compound  symmetry  system  experiment  method  remark  result
NdBN3H3  P63/m  -  -  DFT (r2SCAN)  4f moments left out  magnetic moment per atom 0.00 μB per atom
vanadium dioxyfluoride (VO2F)  No. 19  -  -  hybrid DFT (HSE06)  -  calculated smallest valence-to-conduction band separation at the same k-point 3.00 eV
Li6CdGe3Te2Se4S4  No. 7  -  -  hybrid DFT (HSE06)  -  calculated smallest valence-to-conduction band separation at the same k-point 2.85 eV; calculated band-gap energy (incl. SOC) 2.73 eV
Ba2Al9  No. 63  -  -  DFT (r2SCAN)  -  V/N 23.0 Å³ per atom
BaLaCuZnSi2  P3m1  -  -  DFT (r2SCAN)  -  modulus of elasticity in shear 39 GPa; elastic modulus 96 GPa
Sr15LaTa7TcO24N8  No. 1  -  -  DFT (r2SCAN)  -  magnetic moment per atom 0.00 μB per atom
LiAgCuMg4In2AlS10  No. 1  -  -  hybrid DFT (HSE06)  -  calculated smallest valence-to-conduction band separation at the same k-point 2.69 eV; calculated band-gap energy (incl. SOC) 2.68 eV
Cu9Nb8O24  No. 12  -  -  DFT (r2SCAN)  the magnetic order is undecided  magnetic moment per atom 0.02 μB per atom
CaMn2AsN  No. 63  -  -  DFT (r2SCAN)  -  maximum atomic magnetic moment μ_max 3.11 Bohr magnetons; volume magnetization μ_0M 0.00 T; FM stabilisation energy against the most favourable competing order -464 meV per magnetic atom
GdAl7Nb8O32  No. 6  -  -  DFT (r2SCAN)  the magnetic order is undecided  magnetic moment per atom 0.15 μB per atom
Cs3Ca2Br2Cl5  I4/mmm  -  -  r2SCAN+rVV10  -  modulus of elasticity in shear 10 GPa; elastic modulus 26 GPa
YMgAlGeO6  No. 14  -  -  hybrid DFT (HSE06)  -  calculated energy gap 5.55 eV
CuInMo2O8  P-1  -  CuInMo2O8 (C2/c): volume 11.46 Å³/atom (diffraction)  DFT (r2SCAN)  -  V/N 16.4 Å³ per atom
(114)-oriented LiNi2Si2 surface  No. 139  ISPIN = 1  -  DFT (PBEsol)  -  surface energy per unit area 1.30 J m-2
TiCo3Al2  No. 164  -  -  DFT (r2SCAN)  -  modulus of elasticity in shear 108 GPa; elastic modulus 271 GPa
Mg7FeO8  Fm-3m  -  -  r2SCAN+U  -  enthalpy of formation -2.84 eV atom⁻¹
Zr16Co2As17  No. 164  -  -  DFT (r2SCAN)  -  V/N 20.1 Å³ per atom
LiMg2ZnInO5  Cm  -  -  DFT (r2SCAN)  -  V/N 9.9 Å³ per atom
Al5Mo7N14  No. 63  -  -  DFT (r2SCAN)  -  D_calc 6.68 g/cc; cohesive energy of the solid 5.73 eV atom⁻¹; electronic DOS g(E_F) 0.143 per eV per atom
SrSnTe2  No. 227  Sr-site Na  -  the study of a defect (r2SCAN, against HSE06's band edges, with one trapped carrier's self-interaction removed)  -  ΔH_f of the defect at E_F = E_VBM + E_g/2 in its most favorable growth limit -0.46 eV
α-gadolinium molybdate  -  -  -  hybrid DFT (HSE06)  the magnetic order is undecided  magnetic moment per atom 0.00 μB per atom
CsNa2BO3  No. 59  -  -  DFT (r2SCAN)  -  enthalpy of formation -2.13 eV atom⁻¹
RbCa2Au4  No. 71  -  -  DFT (r2SCAN)  -  V/N 26.6 Å³ per atom
(102)-oriented Zn3BeSe4 surface  No. 121  -  -  r2SCAN+rVV10  -  VBM depth below vacuum 6.04 eV
CsCl-type ruthenium monosilicide  No. 221  -  -  r2SCAN+rVV10  -  V/N 12.3 Å³ per atom
LiCu3O4  P2/m  -  -  DFT (r2SCAN)  -  V/N 10.2 Å³ per atom
Cu8ZnSi  I4/mmm  -  -  DFT (r2SCAN)  -  enthalpy of formation 0.02 eV atom⁻¹
actinium phosphide (AcP)  No. 225  -  -  DFT (r2SCAN)  -  enthalpy of formation -1.75 eV atom⁻¹
LaNiSi  No. 109  -  -  DFT (r2SCAN)  -  K_0 97 GPa
Ba2Au2Ge  No. 63  -  -  DFT (r2SCAN)  -  V/N 30.8 Å³ per atom
sodium lanthanum titanate (NaLaTi2O6)  No. 12  (110) surface  -  DFT (r2SCAN)  -  surface energy per unit area 1.14 J m-2
V13S25  No. 147  -  -  DFT (r2SCAN)  -  D_calc 3.50 g/cc; energy above the convex hull of competing phases 24 meV/atom; cohesive energy of the solid 4.59 eV atom⁻¹